DFT results

Task: estimate the r2SCAN result for ordered PbSe₀.₂Te₀.₈ in R3m, No. 160.
Answer: volume 44 Å^3/atom

Task: estimate the PBEsol result for Zr₂Hf₂As in P-3m1, No. 164.
Answer: volume 21 Å^3/atom

Task: estimate the LDA result for NiAs-type scandium monotelluride in P6₃/mmc, No. 194 (uniaxially strained by -1% along [1-100]).
Answer: volume 24 Å^3/atom

Task: estimate the BEEF-vdW result for Ti₃Ge in I4/mmm, No. 139.
Answer: volume 16 Å^3/atom

Q: What does r2SCAN+rVV10 give for InScKCsCl₆ in R3, No. 146?
A: The volume is 31 Å^3/atom.

Task: estimate the r2SCAN result for GaV in Cmmm, No. 65.
Answer: volume 14 Å^3/atom

Q: What does HSE06 give for InRh₂Ru in Fm-3m, No. 225?
A: The volume is 16 Å^3/atom.

Task: estimate the r2SCAN result for Y₂SiSe in I4₁/amd, No. 141.
Answer: volume 25 Å^3/atom

Task: estimate the PET-MAD-S 1.6 (machine-learned potential) result for Pd₂Ta in C2/m, No. 12.
Answer: volume 15 Å^3/atom
Experiment gives Pd2Ta (Immm) a volume of 15.36 Å³/atom (diffraction).

Task: estimate the PBEsol result for ordered Cs₀.₅K₀.₅HS in Pm, No. 6 (biaxially strained by +1% in the (100) plane).
Answer: volume 27 Å^3/atom

Q: What does LDA give for rock-salt sodium chloride in Fm-3m, No. 225 (biaxially strained by +0.8% in the (110) plane)?
A: The volume is 21 Å^3/atom.
Measurements on unstrained NaCl (Fm-3m) find a volume of 22.19 Å³/atom (diffraction).

Q: What does r2SCAN+D3(BJ) give for MgGeP2 in I-42d (+2.4% uniaxial strain along [001])?
A: The volume is 22 Å^3/atom.

Task: estimate the LAK result for Mo₆Ta₂Zr in P-31m, No. 162.
Answer: volume 17 Å^3/atom

Q: What does PBEsol give for NaSnH in Ama2?
A: The volume is 21 Å^3/atom.

Task: estimate the r2SCAN+rVV10 result for Bi₄SnS₇ in P-3m1, No. 164.
Answer: volume 26 Å^3/atom

Task: estimate the HSE06 result for AlSc₂YN₄ in R-3m, No. 166 (biaxially strained by -0.8% in the (10-10) plane).
Answer: volume 11 Å^3/atom